DFT results

| Formula | Symmetry | Case | measured | Functional | Remark | Volume per atom [Å^3/atom] |
|---|---|---|---|---|---|---|
| ZnCAs₂ | R3̄m | - | - | LAK | - | 22.6 |
| GeSn₁₀C | P3m1 | - | - | rVV10 | - | 33.0 |
| In₅NP₂As₂ | R3m | at a pressure of 2 GPa | - | r2SCAN | - | 24.0 |
| TiGe | P213 | - | - | HSE06 | - | 16.1 |
| KLiTe | P4/nmm | - | volume 30.12 Å³/atom (diffraction) | LDA | - | 27.4 |
| CuHg₂InTe₄ | Cm | +2.4% (010) biaxial strain | - | PBEsol | - | 32.7 |
| Ca2SSe | R-3m | - | - | r2SCAN | - | 24.7 |
| WZrSiGe | Pmm2 | - | - | r2SCAN | - | 17.1 |
| TiIrGeSi | Cmmm | - | - | PBEsol | - | 14.2 |
| KRbTl₂O₂ | Cm | -0.8% (010) biaxial strain | - | r2SCAN+D3(BJ) | - | 23.7 |
| KGaSe₂ | I4̄2d | - | - | PET-MAD-S 1.6 (machine-learned potential) | - | 28.9 |
| MgAl₂ZrO₆ | P3̄m1 | - | - | r2SCAN+rVV10 | - | 10.5 |
| RuGa₂Al₆ | P6̄2m | - | - | PBEsol | - | 15.8 |
| hcp Rh | P6₃/mmc | at a pressure of 4 GPa | Rh (Fm-3m) at ambient pressure: volume 13.75 Å³/atom (diffraction) | LDA | - | 13.1 |
| Ti₂MoAu | P4/mmm | - | - | AM05 | - | 15.8 |
| ScAl₂N₃ | Imm2 | - | - | vdW-DF-C09 | - | 11.8 |
| Ca₃W₂P₆ | I4/mmm | - | - | HSE06 | - | 22.4 |
| FeCu₂Ga₄ | I4/mmm | -2% (100) biaxial strain | - | SG4 | - | 13.4 |
| CsK₂Tl₃I₆ | Cm | - | - | LDA | - | 41.8 |
| Ti₅W | P4/mmm | - | - | optB86b-vdW | - | 16.6 |
| RbScMnCl₆ | P312 | - | - | r2SCAN+rVV10 | - | 29.2 |
| KAlTe₂ | C2/c | - | - | LDA | doubtful: it relaxed to a cell whose proportions differ from the given one's by over 8% | 33.4 |
| HfGe2 | Cmcm | +1.5% biaxial strain in the (001) plane | unstrained HfGe2 (Cmcm): volume 18.03 Å³/atom (diffraction) | PET-MAD-S 1.6 (machine-learned potential) | - | 18.1 |
| Na₂InGaS₄ | I4̄ | - | - | PET-OMAD-S (machine-learned potential) | - | 24.4 |